Calculated properties

Within PBE+SOC, hcp Al is found to have a DOS near EF (about ±0.2 eV) of 0.408 states/eV per atom and a mean carrier speed at the Fermi energy of 15.06 10⁵ m/s.
monoclinic Ta3NbO10 [Pm, no. 6] (-1.6% biaxial strain in the (001) plane) was studied in LDA, where its volume equals 13.2 Å^3/atom.
Within GGA-PBE, cubic Pb2V2O7 [Fd-3m, no. 227] is found to have an arithmetic mean of the Voigt and Reuss shear moduli of 72.82 GPa, a Hill-averaged Young's modulus of 188.5 GPa, an elastic stiffness coefficient c11 of 244.7 GPa, an elastic stiffness coefficient c12 of 106.8 GPa and an elastic stiffness coefficient c44 of 75.55 GPa.
WMo3N4 [C2/m] (+3% uniaxial strain along [010]) was studied in r²SCAN, where its unit cell dimension a equals 12.33 Å, its length of lattice vector b equals 2.939 Å, its cell length c equals 4.911 Å, its ρ equals 10.73 g/cm³, its mean nearest-neighbour distance equals 2.165 Å and its distance from nitrogen to the closest atom in its first coordination shell equals 2.154 Å.
tetragonal CdSn3O4 [P4mm, no. 99] was studied in LDA, where its calculated energy band gap equals 0.30 eV.
hexagonal Cd2SSe [P6_3mc, no. 186] was studied in GGA-PBE, where its heat of formation equals -0.67 eV/atom.
In experiments on MoB2 (P6/mmm), the volume is 8.36 Å³/atom (diffraction). alpha-MoB2 was studied in SCAN, where its volume equals 8.7 Å^3/atom.
InAl3O6 [R-3] was studied in r2SCAN+D3(BJ), where its average electronic part of the relative permittivity equals 3.254, its long-wavelength refractive index n∞ averaged over polarisation directions equals 1.804 and its extraordinary minus ordinary refractive index equals -0.098.
Within LDA, cubic AgSn2 [Fm-3m, no. 225] is found to have a bulk modulus B of 74 GPa.
In the lab, unstrained Pd3Fe (Cu3Au type, Pm-3m) shows a saturation moment per atom of 1.09 μB (0 K, ordered state). Within GGA-PBEsol, monoclinic Pd3Fe [C2/m, no. 12] (on the lattice of Ni3Fe) is found to have a magnetic moment of 0.80 μB/atom.
Pt2Co21B6 [Fm-3m] was studied in GGA-PBEsol, where its magnetic moment equals 0.89 μB/atom.
Experimentally, LiNbO3 (R3c) has a bulk modulus of 112 GPa. Within r²SCAN, ferroelectric LiNbO3 is found to have a bulk modulus B of 117 GPa.
MgZnO2 [Pm] was studied in revPBE+D3(BJ) (remark: doubtful: it includes the strain energy of another functional's geometry), where its heat of formation equals -1.99 eV/atom.
Within PBE0, trigonal ScAl2N3 [P3m1, no. 156] (+2% biaxial strain in the (0001) plane, other dimensions held) is found to have a calculated energy band gap of 4.91 eV.
Within PET-MAD-S 1.6 (machine-learned potential), trigonal GeSi5C6 [P3m1, no. 156] is found to have a heat of formation of -0.22 eV/atom.
perovskite BaZrS3 (-4.5% biaxial strain in the (010) plane) was studied in PET-OMat-S (machine-learned potential), where its volume equals 24.3 Å^3/atom.
Pt3CoNi8 [Pmmm] (on the lattice of Fe3CoNi8) was studied in GGA-PBEsol, where its mean nearest-neighbour distance equals 2.451 Å and its average Pt-site bond length (12 nearest neighbors) equals 2.464 Å.
Sr2InVS6 [Pmm2] (at 2 GPa) was studied in GGA-PBEsol, where its maximum first-shell bond length around vanadium equals 2.387 Å and its change in cell volume equals -3.889 %.
Within PET-OMAD-S (machine-learned potential), orthorhombic MgAgCu [Imma, no. 74] is found to have a lowest zone-centre optic mode frequency (negative when imaginary) of 18.27 cm^-1.
Within PET-OMat-S+D3(BJ) (machine-learned potential), hexagonal AlB5N6 [P-62m, no. 189] (at 1 GPa) is found to have a volume of 9.2 Å^3/atom.
SnSi7C8 [Pm] (+4.5% shear strain between [010] and [001]) was studied in GFN1-xTB (tight binding), where its electron band mass equals 0.58 m_0.
Sn3SSeTe [I4mm] (-2% biaxial strain in the (100) plane) was studied in CHGNet 0.3.0 (machine-learned potential), where its volume equals 28.8 Å^3/atom.
hexagonal Sc5GaN6 [P-6m2, no. 187] was studied in PET-OMAD-S (machine-learned potential), where its arithmetic mean of the Voigt and Reuss shear moduli equals 73.94 GPa, its Hill-averaged Young's modulus equals 193.1 GPa, its Poisson's ratio νH in the Hill approximation equals 0.306, its longitudinal sound velocity vl (polycrystalline) equals 8.034 km/s, its isotropic aggregate VS equals 4.251 km/s and its Debye temperature ΘD from the average sound velocity equals 604.7 K.
monoclinic Hg2ZnTe3 [C2, no. 5] was studied in GGA-PBEsol (remark: doubtful: the gap is so narrow that the bands may be inverted), where its electron band mass equals 0.23 m_0.